DFT results

* monoclinic AuCu₃Sn₄ in No. 10, at 1.5 GPa: PBE average DOS within approximately ±0.2 eV of the Fermi level 0.339 states/eV per atom
* rhombohedral SrHfP₂ in No. 166, at 1.5 GPa: LAK average DOS within approximately ±0.2 eV of the Fermi level 0.083 states/eV per atom
* TaAl in P4/mmm: TPSS average DOS within approximately ±0.2 eV of the Fermi level 0.395 states/eV per atom, Fermi velocity averaged over the Fermi surface 5.912 10⁵ m/s
* monoclinic CoPt₃SiGe₃ in No. 6, on the lattice of CoNi3SiGe3: PBEsol average DOS within approximately ±0.2 eV of the Fermi level 0.235 states/eV per atom
* Ca2CdZnS4 in P4/mmm: AM05 (remark: doubtful) average DOS within approximately ±0.2 eV of the Fermi level 0.061 states/eV per atom
* B1 gallium arsenide: PBEsol average DOS within approximately ±0.2 eV of the Fermi level 0.543 states/eV per atom, Fermi velocity averaged over the Fermi surface 9.691 10⁵ m/s
* L11 CoPt in No. 166, -4.5% uniaxial strain along [0001]: revTPSS average DOS within approximately ±0.2 eV of the Fermi level 1.019 states/eV per atom, Fermi velocity averaged over the Fermi surface 3.824 10⁵ m/s, spin polarisation near the Fermi level -66.79 %, maximum site-projected spin moment 1.858 μB [lab value: CoPt (P4/mmm): ordered moment 1.7 μB (for Co, on a powder)]
* hexagonal TiCoSi in No. 189, -1% uniaxial strain along [1-100]: PBEsol average DOS within approximately ±0.2 eV of the Fermi level 0.728 states/eV per atom
* tetragonal TlGaBi₂ in No. 123: PBEsol average DOS within approximately ±0.2 eV of the Fermi level 0.605 states/eV per atom
* rhombohedral Ni₄AuCuSn₂ in No. 166, -3.6% biaxial strain in the (10-10) plane: PBE average DOS within approximately ±0.2 eV of the Fermi level 0.614 states/eV per atom, energy relative to the unstrained structure 13.64 meV per atom, average in-plane stress (tensile positive) -4.456 GPa
* rhombohedral lanthanum ferrite in No. 167, started as R3c: revPBE average DOS within approximately ±0.2 eV of the Fermi level 0.510 states/eV per atom, spin polarisation near the Fermi level -64.43 %, maximum site-projected spin moment 2.644 μB [lab value: LaFeO3 (Pnma): ordered moment 4.65 μB (for Fe, 43 K, neutron powder diffraction)]
* NbRh in P4/mmm: LDA average DOS within approximately ±0.2 eV of the Fermi level 0.810 states/eV per atom, Fermi velocity averaged over the Fermi surface 6.162 10⁵ m/s, free-carrier plasma energy averaged over all directions 7.744 eV, free-carrier plasma energy in the ab plane 7.689 eV, c-axis Drude plasma frequency 7.852 eV, mean ρ0 × λ over crystal directions 5.615 10⁻¹⁶ Ω m²